Computed values

indium monoxide [I4/mmm, #139] by HSE06 -> mean atomic volume 18.2 A^3/atom
Ca4ZnO5 [I4, #79] by HSE06 -> mean atomic volume 13.1 A^3/atom
In3GaP2Sb2 [R3m, #160], +3.6% (0001) biaxial strain by rev-vdW-DF2 -> mean atomic volume 31.3 A^3/atom
In2Ga2SbN5 [R3m, #160] by GFN1-xTB (tight binding) -> mean atomic volume 15.1 A^3/atom
Cs2MgGeCl6 [Fm-3m, #225] by r²SCAN -> mean atomic volume 27.8 A^3/atom
Pb7ZnTe8 [Pmmm, #47] by r²SCAN -> mean atomic volume 33.5 A^3/atom
CSi3 [P3m1, #156] by r²SCAN -> mean atomic volume 14.7 A^3/atom
Cd2BaP2 [I4/mmm, #139] by vdW-DF-C09 -> mean atomic volume 23.6 A^3/atom
RbKZn2P2 [P-3m1, #164] by HSE06 -> mean atomic volume 25.6 A^3/atom
In3GaSb4 [Pm, #6] by PBEsol -> mean atomic volume 33.0 A^3/atom
ZrNbAlC [P-6m2] by HSE06 -> mean atomic volume 15.6 A^3/atom
Mg2Ga [P63/mmc, #194] by LDA -> mean atomic volume 20.2 A^3/atom; vs measured: Mg2Ga (P-62c): volume = 20.15 Å³/atom (diffraction)
CaPt3P [I4mm] by BEEF-vdW -> mean atomic volume 18.1 A^3/atom
MnFePt2Ni4 [C222, #21] by PET-OMat-S (machine-learned potential) -> mean atomic volume 12.4 A^3/atom
rock-salt sodium fluoride [Fm-3m, #225] by PBEsol -> mean atomic volume 12.3 A^3/atom; vs measured: volume = 12.44 Å³/atom (303 K, diffraction)
MgGa2HfO6 [R3, #146] by MACE-MPA-0 (machine-learned potential) -> mean atomic volume 10.8 A^3/atom
Fe2Pt3Co [C2/m] by r²SCAN -> mean atomic volume 13.8 A^3/atom
Ca2AsPS6 [R3, #146], -1% (0001) biaxial strain by r²SCAN+D3(BJ) -> mean atomic volume 23.8 A^3/atom
LaAuOS [Cmme, #67] by MACE-MPA-0+D3(BJ) (machine-learned potential) -> mean atomic volume 18.5 A^3/atom
Sr2SnO4 [Cmce], -1% biaxial strain in the (100) plane by HSE06 -> mean atomic volume 14.6 A^3/atom
Pt3STe4Se [R3, #146] by SCAN+rVV10 -> mean atomic volume 22.6 A^3/atom
InGa3AlSb5 [R3m, #160] by PBEsol -> mean atomic volume 29.9 A^3/atom
AgTeO [P1, #1], -3% (001) biaxial strain by r²SCAN -> mean atomic volume 20.1 A^3/atom
HgZn3S3Te [P3m1, #156] by PBEsol -> mean atomic volume 22.8 A^3/atom
Ti6AlIn2N3 [C2/m, #12] by SevenNet-0 (machine-learned potential) -> mean atomic volume 14.1 A^3/atom
ScZrGa4 [F-43m, #216] by MACE-MPA-0 (machine-learned potential) -> mean atomic volume 17.4 A^3/atom
SnGe3 [R-3m, #166], ε_[11-20] = +2%, uniaxial by GFN1-xTB (tight binding) -> mean atomic volume 26.5 A^3/atom
AgMgSbO4 [I-4, #82] by r²SCAN -> mean atomic volume 17.0 A^3/atom
NbPd2Al3 [P4/mmm] by r²SCAN -> mean atomic volume 15.0 A^3/atom
IrCuMg4 [P4/mmm] by PBEsol -> mean atomic volume 19.9 A^3/atom
Pt4AlGa3Ge4 [P-43m, #215], ε_[001] = -2%, uniaxial by HSE06 -> mean atomic volume 17.5 A^3/atom
titanium(IV) chloride [I-42m, #121] by PET-OMAD-S+D3(BJ) (machine-learned potential) -> mean atomic volume 27.0 A^3/atom; vs measured: TiCl4 (P21/c): volume = 29.62 Å³/atom (150 K, diffraction)